Calculated properties

- zinc silicon nitride (ZnSiN$_2$) (P$\bar{6}$m2, #187): LDA atomic volume 11.0 Å³ per atom
- GaAlAsSb (R3m, #160): PBEsol atomic volume 26.0 Å³ per atom
- MgPb (Pmma, #51), (001) biaxial strain, ε = +1.5%: PBEsol d$_{max}$ from Mg to its first coordination shell 3.806 Å, (001) out-of-plane strain -1.172 %
- LiInBr2I2 (P2/m), +2% biaxial strain in the (100) plane, other dimensions held: HSE06@PBE calculated VBM–CBM gap 2.36 eV
- alpha-cristobalite silicon(IV) oxide (P4$_1$2$_1$2, #92): PBE0@PBE calculated minimum direct band gap 8.173 eV; vs experiment: SiO2 (P42/mnm): optical gap 8.75 eV (single crystal, 290 K, optical absorption threshold)
- alpha-aluminum(III) oxide (R$\bar{3}$c, #167), P = 2 GPa: rigid-ion Morse (force field) atomic volume 8.3 Å³ per atom; vs experiment: Al2O3 (R-3c) at ambient pressure: volume 8.50 Å³/atom (diffraction)
- LaLuAl$_2$O$_6$ (I$\bar{4}$2m, #121), (001) biaxial strain, ε = +2%: PBEsol0 calculated VBM–CBM gap 6.21 eV
- Ca2ZrTaO6 (P4/mmm): r²SCAN D$_{calc}$ 5.580 g/cm³, mean nearest-neighbor separation 2.179 Å, a-axis lattice constant 4.052 Å, c-axis lattice parameter 8.127 Å, mean distance between the calcium site and the 12 closest atoms 2.868 Å
- CoNiGeSi (P2$_1$/m, #11): PBEsol a-axis lattice constant 5.241 Å, b-axis lattice constant 3.205 Å, c-axis lattice parameter 5.835 Å, D$_{calc}$ 7.398 g/cm³, mean nearest-neighbor separation 2.280 Å, conventional unit cell angle β 90.22 deg
- La$_2$SSe$_2$ (P$\bar{6}$m2, #187), -1.5% biaxial strain in (10$\bar{1}$0), no Poisson relaxation: PBE E$_{strained}$ − E$_{unstrained}$ 5.456 meV atom⁻¹, mean in-plane stress (negative in compression) -1.660 GPa
- Pb2TiZrO6 (P4/mmm): PBE hole effective mass m$_h$* harmonically averaged over directions 0.463 mₑ
- In$_6$As$_5$N (P31m, #157), (0001) biaxial strain, ε = +2.4%: LDA E$_{strained}$ − E$_{unstrained}$ 11.83 meV atom⁻¹, mean in-plane stress (negative in compression) 3.034 GPa
- BiSbSeTe$_2$ (Cm, #8), (001) biaxial strain, ε = +4.5%: r2SCAN+D3(BJ) calculated minimum direct band gap 0.496 eV
- LiHgP (F$\bar{4}$3m, #216): r2SCAN+D3(BJ) (remark: doubtful: the k-mesh, or the interpolation on it, may be too coarse; without LO-TO splitting) top zone-centre optical mode 276 1/cm
- Mn$_3$InC (Pm$\bar{3}$m, #221): PBEsol ΔH$_f$ -0.05 eV per atom
- Pb$_2$HfTiO$_6$ (P4mm, #99): PBE hole effective mass m$_h$* harmonically averaged over directions 0.565 mₑ